DFT results

Ni3Sn (Fm-3m) (at 8 GPa) was studied in DFT (PBEsol), where its N(E) within ~0.2 eV of EF equals 0.652 states/eV per atom and its ⟨vF⟩ equals 4.933 10⁵ m/s.

Within rMS-RPBEl, MnRhNiAl (Pmmm) is found to have a N(E) within ~0.2 eV of EF of 0.330 states/eV per atom, a ⟨vF⟩ of 4.966 10⁵ m/s, a degree of spin polarisation around EF of 21.85 % and a maximum site-projected spin moment of 3.681 μB.

Within WC, Ag5Sn2 (#123) is found to have a N(E) within ~0.2 eV of EF of 0.323 states/eV per atom.

Y2CoIr2Au (#12) was studied in DFT-LDA, where its N(E) within ~0.2 eV of EF equals 1.013 states/eV per atom, its degree of spin polarisation around EF equals -34.96 % and its maximum site-projected spin moment equals 1.199 μB.

Within HSE06 hybrid DFT, AgAu2InBi2 (#115) is found to have a N(E) within ~0.2 eV of EF of 0.289 states/eV per atom.

NiPd2Fe (#123) was studied in r2SCAN meta-GGA, where its N(E) within ~0.2 eV of EF equals 0.624 states/eV per atom, its degree of spin polarisation around EF equals -60.89 %, its Voigt–Reuss–Hill shear modulus equals 79.38 GPa, its VRH-averaged elastic modulus E equals 209.3 GPa, its elastic stiffness coefficient c11 equals 265.1 GPa and its elastic stiffness coefficient c12 equals 145.5 GPa.

MnFe2CoNi (Fmm2) was studied in HSE12s, where its N(E) within ~0.2 eV of EF equals 0.280 states/eV per atom, its degree of spin polarisation around EF equals -25.43 % and its maximum site-projected spin moment equals 3.744 μB.

Experimentally, Fe2O3 (R-3c) has an ordered moment of 4.9 μB (α, for Fe, 4.2 K). α-Fe2O3 was studied in TPSS, where its N(E) within ~0.2 eV of EF equals 1.038 states/eV per atom, its degree of spin polarisation around EF equals 5.31 % and its maximum site-projected spin moment equals 3.653 μB.

TiNb3Ga4 (#25) (+3% biaxial strain parallel to (001)) was studied in r2SCAN meta-GGA, where its N(E) within ~0.2 eV of EF equals 0.446 states/eV per atom, its E_strained − E_unstrained equals 26.17 meV per atom and its average in-plane stress (tensile positive) equals 8.081 GPa.

Within MN15-L, Ba2PtO2F2 (#139) (-3.6% biaxial strain parallel to (110)) is found to have a N(E) within ~0.2 eV of EF of 0.245 states/eV per atom.

NiLi2CuO4 (P2/m) was studied in BEEF-vdW, where its N(E) within ~0.2 eV of EF equals 0.509 states/eV per atom, its degree of spin polarisation around EF equals 1.30 % and its maximum site-projected spin moment equals 0.751 μB.

Fe6GaGe (P-6m2) (-3% biaxial strain in the (0001) plane, other dimensions held) was studied in DFT (PBEsol), where its N(E) within ~0.2 eV of EF equals 0.879 states/eV per atom, its degree of spin polarisation around EF equals 6.76 %, its maximum site-projected spin moment equals 1.948 μB, its E_strained − E_unstrained equals 31.93 meV per atom and its average in-plane stress (tensile positive) equals -15.14 GPa.

CaPt2GaSi (#129) was studied in WC, where its N(E) within ~0.2 eV of EF equals 0.554 states/eV per atom.

Within DFT (PBEsol), Ba4AsTe3 (#221) is found to have a N(E) within ~0.2 eV of EF of 0.609 states/eV per atom, a Voigt–Reuss–Hill shear modulus of 15.77 GPa, a VRH-averaged elastic modulus E of 40.79 GPa, an elastic stiffness coefficient c11 of 77.12 GPa, an elastic stiffness coefficient c12 of 10.69 GPa and an elastic stiffness coefficient c44 of 9.08 GPa.

Within r2SCAN meta-GGA, Zr2CdC (#194) is found to have a N(E) within ~0.2 eV of EF of 0.600 states/eV per atom.

Within vdW-DF2, NiPSiO (#26) is found to have a N(E) within ~0.2 eV of EF of 0.302 states/eV per atom.

Within vdW-DF3-opt1, TaCo2Al5 (#139) (at 6 GPa) is found to have a N(E) within ~0.2 eV of EF of 0.180 states/eV per atom.

Within DFT (PBEsol), inverse Heusler Fe2CoSi (#216) (+3% biaxial strain parallel to (001)) is found to have a N(E) within ~0.2 eV of EF of 0.416 states/eV per atom, a ⟨vF⟩ of 3.939 10⁵ m/s, a degree of spin polarisation around EF of 22.54 %, a maximum site-projected spin moment of 2.598 μB, a magnetocrystalline anisotropy energy E_MCA (positive favors an easy axis) of -0.016 meV per atom and a magnetocrystalline anisotropy energy density (positive for an easy axis) of -0.230 MJ/m³.

Sc2InS (R-3m) (+1.5% uniaxial strain along [1-100]) was studied in MS0, where its N(E) within ~0.2 eV of EF equals 0.469 states/eV per atom and its ⟨vF⟩ equals 4.153 10⁵ m/s.

CaLaGa4 (F-43m) (on the lattice of CaLaAl4) was studied in DFT (PBEsol), where its N(E) within ~0.2 eV of EF equals 0.574 states/eV per atom.

Within HSE12s, Ti4Co3Ni (#38) is found to have a N(E) within ~0.2 eV of EF of 0.469 states/eV per atom.

Ti2TaVN2 (#99) ((100) biaxial strain, ε∥ = -1.5%, ε⊥ = 0) was studied in r2SCAN meta-GGA, where its N(E) within ~0.2 eV of EF equals 0.447 states/eV per atom, its E_strained − E_unstrained equals 9.988 meV per atom and its average in-plane stress (tensile positive) equals -8.949 GPa.

Sr2RuAlSe6 (#225) was studied in r2SCAN meta-GGA, where its N(E) within ~0.2 eV of EF equals 0.533 states/eV per atom, its degree of spin polarisation around EF equals -30.21 % and its maximum site-projected spin moment equals 1.412 μB.

Within LDA (VWN), ScGe3 (P63/mmc) (remark: doubtful) is found to have a N(E) within ~0.2 eV of EF of 0.530 states/eV per atom.

Within HSE06 hybrid DFT, Sr2Ga2Bi (#65) (+2% biaxial strain parallel to (001)) is found to have a N(E) within ~0.2 eV of EF of 0.433 states/eV per atom, an E_strained − E_unstrained of 4.230 meV per atom and an average in-plane stress (tensile positive) of 1.296 GPa.

Within HSE06 hybrid DFT, MnRhCoGe (#216) is found to have a N(E) within ~0.2 eV of EF of 0.249 states/eV per atom, a degree of spin polarisation around EF of 41.83 % and a maximum site-projected spin moment of 3.859 μB.

Within r2SCAN meta-GGA, Li2TaO3 (Immm) is found to have a N(E) within ~0.2 eV of EF of 0.179 states/eV per atom.

Within r2SCAN meta-GGA, A15 V3Ir is found to have a N(E) within ~0.2 eV of EF of 0.506 states/eV per atom.

CoNiCl6 (P-31m) (+1% uniaxial strain along [0001]) was studied in DFT-LDA (remark: doubtful: the average over energy may be far from the value at the Fermi level itself, and can even change the other way), where its N(E) within ~0.2 eV of EF equals 0.516 states/eV per atom.

In experiments on unstrained SrRuO3 (Pnma), the ordered moment is 1.4 μB (for Ru, neutron powder diffraction). SrRuO3 (#74) (-1% biaxial strain parallel to (010)) was studied in r2SCAN meta-GGA, where its N(E) within ~0.2 eV of EF equals 0.240 states/eV per atom, its degree of spin polarisation around EF equals -98.57 %, its maximum site-projected spin moment equals 1.424 μB, its E_strained − E_unstrained equals 3.282 meV per atom and its average in-plane stress (tensile positive) equals -4.152 GPa.

Sn3S5Te (#156) was studied in r2SCAN+D3(BJ), where its N(E) within ~0.2 eV of EF equals 0.164 states/eV per atom.

Within MS-B86bl, SrVF6 (#225) (constrained to the SrMoF6 lattice) is found to have a N(E) within ~0.2 eV of EF of 1.025 states/eV per atom, a degree of spin polarisation around EF of 100 % and a maximum site-projected spin moment of 1.029 μB.